Computed values

r²SCAN+D4 run on Li2AlInSeS3 [P1, no. 1] finished: calculated band gap E_g = 3.2 eV
HSE06+D3(BJ) run on W3MoS2Se6 [P3m1], +1.5% biaxial strain in the (0001) plane, other dimensions held finished: calculated min. direct gap = 1.041 eV, strain energy per atom = 7.366 meV/atom, average in-plane stress (tensile positive) = 4.163 GPa
DFT-PBEsol run on TiMo3C2N2 [P-3m1, no. 164] finished: density of states within about 0.2 eV of the Fermi energy = 0.427 states/eV per atom, Voigt–Reuss–Hill shear modulus = 229.0 GPa, E_Hill = 562.0 GPa, C11 = 605.9 GPa, C12 = 181.4 GPa, C13 = 193.4 GPa
DFT-PBEsol run on Hf4PtCu [P4/mmm] finished: C33 = 172.5 GPa, C44 = 78.90 GPa, polycrystalline Poisson's ratio ν (Hill average) = 0.324, longitudinal sound velocity v_l (polycrystalline) = 3.918 km s⁻¹, polycrystalline shear wave velocity = 1.998 km s⁻¹, θ_D^el = 251.8 K
WC run on ZrAgZn2 [Fm-3m, no. 225] finished: density of states within about 0.2 eV of the Fermi energy = 0.466 states/eV per atom, Fermi-surface average of v_F = 4.952 10⁵ m/s
DFT-r2SCAN run on HfTiS2Se2 [P3m1] finished: calculated min. direct gap = 0.428 eV
DFT-PBEsol run on Mn4Zn3GaSi4 [Amm2, no. 38] finished: K_0 = 139 GPa
DFT (LDA) run on BSi2As [I-42d, no. 122], with the lattice vectors of BSi2P finished: density of states within about 0.2 eV of the Fermi energy = 0.037 states/eV per atom
DFT-HSE06 run on Mg2CdO3 [P-6m2, no. 187], with the lattice vectors of Mg2ZnO3 finished: calculated min. direct gap = 2.762 eV
HSEsol run on FePt2Ni [P4/mmm, no. 123], -2.25% strain along [001], no Poisson relaxation finished: magnetic moment = 1.4 μB per atom
DFT-PBEsol run on Ti2C (dititanium carbide) [Pnnm, no. 58], with the lattice vectors of Sc2C finished: room-temperature resistivity = 59 micro-ohm cm
DFT-r2SCAN run on YScGa2 [Amm2, no. 38] finished: ρ = 5.163 g/cc, average nearest-neighbor distance ⟨d_NN⟩ = 2.756 Å, length of lattice vector a = 3.978 Å, length of lattice vector b = 4.191 Å, c-axis lattice parameter = 10.54 Å, mean Ga-site bond distance (CN = 9) = 2.905 Å
PET-OMAD-S (machine-learned potential) run on PdCuZn2 [P4/mmm, no. 123] finished: formation energy per atom = -0.3 eV per atom
r²SCAN+D3(BJ) run on SiF4 (silicon tetrafluoride) [I-43m, no. 217], under 4 GPa pressure finished: length of lattice vector a = 4.972 Å, ρ = 2.812 g/cc, average nearest-neighbor distance ⟨d_NN⟩ = 1.557 Å, smallest first-neighbour distance of silicon = 1.557 Å, distance from Si to its farthest first-shell neighbor = 1.557 Å [experiment: SiF4 (body-centred cubic, I-43m) at ambient pressure: a = 5.41 Å (X-ray powder diffraction); SiF4 (cubic, I-43m) at ambient pressure: density 2.12 g/cm³]
DFT-r2SCAN run on magnesium metasilicate post-perovskite, shear strain of +1.12% between the [010] and [100] directions (remark: without LO-TO splitting) finished: maximum zone-center phonon frequency (no LO-TO splitting) = 829 cm^-1 [experiment: unstrained MgSiO3 (R-3): highest zone-centre phonon 802 cm⁻¹ (powder, 293 K, Raman spectroscopy)]
GAM run on Ga5AlP2As4 [R3, no. 146], [1-100] axis strained uniaxially by +2.4% finished: average volume per atom = 24 Å³/atom
DFT (LDA) run on In2O3 [P63/mmc], at 2 GPa finished: lowest zone-centre optic mode frequency (negative when imaginary) = 67.64 cm^-1
HSE12+SOC run on LaAgZnGa2 [I-4m2, no. 119] finished: average volume per atom = 21 Å³/atom
PET-OMat-S (machine-learned potential) run on CsKGeCl6 [F-43m] finished: formation energy per atom = -1.6 eV per atom
DFT-r2SCAN run on dolomite-type BaB2SnO6, biaxial ε_∥ = -0.5%, (0001) plane (remark: without LO-TO splitting) finished: maximum zone-center phonon frequency (no LO-TO splitting) = 1246 cm^-1
r²SCAN+SOC run on Pb3SnS4 [C2/m, no. 12], biaxial ε_∥ = +1.5%, (001) plane finished: average volume per atom = 26 Å³/atom
DFT-HSE06 run on ordered Al0.25In0.75P [P-43m, no. 215], [111] axis strained uniaxially by -3% finished: calculated band gap E_g = 2.0 eV [experiment: Al0.25In0.75P (alloy, P63mc): band gap 2.05 eV (nanostructure, 300 K, cathodoluminescence)]
DFT (LDA) run on In2ZrF6 [P-3m1, no. 164], (0001) in-plane biaxial strain of -3.6%, no out-of-plane cell relaxation finished: calculated min. direct gap = 3.383 eV
EAM (force field) run on Ti2CuAl3 [R-3m], +2.25% biaxial strain in the (11-20) plane (remark: doubtful: it relaxed to a cell whose proportions differ from the given one's by over 8%; without LO-TO splitting) finished: maximum zone-center phonon frequency (no LO-TO splitting) = 424 cm^-1